formula & symmetry & system & method & remark & theoretical band gap [eV] & expt. \\
\hline
TiRhCoCu & Pmmm, #47 & - & PBEsol+SOC & - & 0.0 & - \\
ScAg$_{5}$ & C2/m, #12 & ε$_{biax}$ = +2% in the (010) plane & HSEsol & - & 0.0 & - \\
P (phosphorus) & R$\bar{3}$m, #166 & at 2 GPa & SCAN+rVV10 & - & 1.8 & P (black phosphorus (orthorhombic), Cmce) at ambient pressure: band gap = 0.33 eV (4.4 K, scanning tunneling spectroscopy) \\
C7H4Cl2O & P21 & -3% biaxial strain in the (001) plane & LDA & - & 2.6 & - \\
Y$_{2}$TaN$_{3}$O & Immm, #71 & at 10 GPa & N12-SX & - & 1.2 & - \\
Ag$_{2}$ZnSiSSe$_{3}$ & Cm, #8 & ε$_{biax}$ = -1.2% in the (001) plane & GW (G0W0 from r2SCAN) & - & 2.0 & - \\
Zr$_{2}$Te & Cmcm, #63 & ε$_{biax}$ = +3% in the (010) plane & optB88-vdW & - & 0.0 & - \\
LuTaSe$_{4}$ & P2/c, #13 & - & PBE0 & - & 1.8 & - \\
Ca$_{6}$NAsBi$_{2}$ & Fm$\bar{3}$m, #225 & - & ωB97X & - & 4.2 & - \\
SrGe$_{2}$I$_{6}$ & C2/m, #12 & +2% equibiaxial strain in (001), other strain components zero & GW (G0W0 from r2SCAN) & - & 3.4 & - \\
In2O3 & C2/m & at 15 GPa & B3PW91 & - & 2.8 & In2O3 (Ia-3) at ambient pressure: band gap = 2.6 eV (298 K, indirect) \\
Ni2B & Immm & at 4 GPa & r2SCAN & - & 0.0 & Ni2B (I4/mcm) at ambient pressure: band gap = 0 eV (metallic, no gap) \\
FInO3Se & P-1 & - & B1WC & - & 4.6 & - \\
ordered CdS$_{0.25}$Te$_{0.75}$ & P$\bar{4}$3m, #215 & in the unit cell of Hg$_{4}$STe$_{3}$ & PBEsol+D3(BJ) & - & 0.7 & - \\
Ti$_{3}$Ru$_{2}$Cu & P4/mmm, #123 & +1.6% strain applied along the [001] axis & SG4 & - & 0.0 & - \\
C$_{12}$H$_{4}$Cl$_{4}$Se$_{2}$S$_{4}$ & P$\bar{1}$, #2 & - & r2SCAN+rVV10 & doubtful: the gap is so narrow that the bands may be crossed or inverted & 0.1 & - \\
Ga$_{2}$SiGeO$_{6}$ & P31m, #157 & at 9 GPa & PBEsol & - & 3.5 & - \\
NbW$_{2}$AlC$_{2}$ & P6$_{3}$/mmc, #194 & in the unit cell of ZrW$_{2}$AlC$_{2}$ & r2SCAN & - & 0.0 & - \\
Pb6S2SeTe3 & Pmmm & -0.75% biaxial strain in the (001) plane & HSE06 & - & 0.3 & - \\
Zr$_{3}$HfSe$_{2}$Te$_{6}$ & P2/m, #10 & ε$_{biax}$ = +2.4% in the (010) plane & LDA & - & 0.0 & - \\
Ba$_{2}$LaNbO$_{6}$ & C2/m, #12 & -3% strain applied along the [010] axis & PBEsol & - & 3.1 & - \\
tetragonal barium molybdate & - & - & LDA & - & 4.1 & optical gap = 4.5 eV (scheelite, powder, ball-milled 5 h at 500 rpm, crystallite size 24 nm, UV-Vis absorption) \\
Sb2SSe2 & C2/m & at 0.5 GPa & HSE06+D3(BJ) & - & 1.0 & Sb2SSe2 (alloy, Pnma): band gap = 1.25 eV (nanostructure, optical absorption) \\
Y2ScAlO6 & R-3 & - & B1WC & - & 5.9 & - \\
inverse Heusler Mn$_{2}$CoGe & F$\bar{4}$3m, #216 & ε$_{biax}$ = -2.25% in the (001) plane & HSE06 & - & 0.0 & - \\
MgAuP & P6$_{3}$/mmc, #194 & at 12 GPa & LDA & - & 0.0 & - \\
CsSbN$_{2}$ & Fd$\bar{3}$m, #227 & at 4 GPa & LC-ωPBE & - & 7.7 & - \\
HfPt$_{2}$Se$_{5}$Te & P3m1, #156 & - & rVV10 & - & 0.0 & - \\
Zn$_{2}$Pb$_{3}$SnS$_{6}$ & P3m1, #156 & - & vdW-DF2 & doubtful: this method may have relaxed the cell to another structure than the given one & 0.4 & - \\
CuFeBr$_{2}$I$_{2}$ & P1, #1 & ε$_{biax}$ = -1% in the (001) plane & GW (G0W0 from r2SCAN) & - & 1.9 & - \\
SbGaCl$_{6}$ & C2, #5 & - & GW (G0W0 from HSE06) & - & 5.1 & - \\
Li$_{3}$CrO$_{3}$H$_{3}$ & R3, #146 & in the unit cell of Li$_{3}$MoO$_{3}$H$_{3}$ & TASK & - & 2.1 & - \\